CrAsBr [P3m1], sheet, 1 layer by rev-vdW-DF2 → average distance from each atom to its closest neighbor 2.478 Å, distance between the outermost atomic planes 2.744 Å, cell length a 3.656 Å
Mg<sub>2</sub>ZnO<sub>3</sub> [Immm], (010) surface plane, film thickness 8.6 Å by r2SCAN meta-GGA → surface energy per unit area 1.0 J/m²
TiSi [Cmmm], (010) surface plane, film thickness 12.4 Å by PW91 → density of states within about 0.2 eV of the Fermi energy 0.677 states/eV per atom
ε-Cu3Sn [Pmmn] by r2SCAN meta-GGA → cell length a 4.287 Å, lattice constant b 5.484 Å, unit-cell edge length c 4.786 Å, density 9.129 g/cm³, average distance from each atom to its closest neighbor 2.612 Å, minimum atomic pair distance r<sub>min</sub> 2.580 Å; vs lab value: a = 4.32, b = 5.49, c = 4.74 Å (diffraction, on the paper's own axes), density = 8.9 g/cm³ (orthorhombic Cu3Ti type)
Cd2Zn3S3Se2 [R3m], (11-20) surface, 5.9 Å film by LAK → electron affinity χ 3.5 eV
Mg<sub>2</sub>SnZn<sub>3</sub>S<sub>3</sub>Se<sub>3</sub> [P31m], (10-10) surface plane, film thickness 18.1 Å by DFT (PBE) → average distance from each atom to its closest neighbor 2.447 Å, distance between the top and bottom atomic planes of the slab 17.43 Å, minimum atomic pair distance r<sub>min</sub> 2.297 Å
Mg<sub>2</sub>SnSiN<sub>4</sub> [I-4], Ge<sub>Si</sub>, 1 out of 4 by DFT-LDA → substitution energy E<sub>sub</sub> 2.4 eV
CdZn<sub>4</sub>S<sub>3</sub>Te<sub>2</sub> [R3m], (11-20) surface plane, film thickness 4.1 Å by DFT (PBE) → average distance from each atom to its closest neighbor 2.359 Å, distance between the top and bottom atomic planes of the slab 2.925 Å, minimum atomic pair distance r<sub>min</sub> 2.263 Å
Al<sub>5</sub>InTe<sub>3</sub>Se<sub>3</sub>, atomically thin sheet by HSE06 hybrid DFT → calculated VBM–CBM gap 2.4 eV
BaNi<sub>2</sub>As<sub>2</sub> [C2/m], (001) surface plane, film thickness 3.9 Å by DFT (PBE) → density of states within about 0.2 eV of the Fermi energy 0.494 states/eV per atom
GeCSi10 [Cm] by DFT (PBE) → average electron effective mass 0.31 m_e
WZ InP, (10-10) surface plane, film thickness 14.6 Å by SCAN (remark: doubtful: it includes the strain energy of another functional's geometry) → surface energy per unit area 0.6 J/m²; vs lab value: InP (F-43m): surface energy = 0.86 J/m² ((110) face, fracture surface energy)
GaS [P63mc], sheet, 2 layers by SevenNet-l3i5+D3(BJ) (machine-learned potential) → energy of cleavage 0.3 J/m²
TiMoGe2Si2 [C2] by vdW-DF-cx → density of states within about 0.2 eV of the Fermi energy 0.456 states/eV per atom
ZrTi<sub>3</sub>O<sub>8</sub> [P2/m], F<sub>O</sub> (site 1 of 4), 1 out of 16 by LDA+U → total spin magnetic moment of the cell 1 μB, maximum local spin moment 0.292 μB
SnSb<sub>2</sub>Se<sub>2</sub>Te<sub>2</sub> [R3m], atomically thin sheet, 1L by r2SCAN+rVV10 → calculated direct gap E<sub>g</sub>,dir 0.552 eV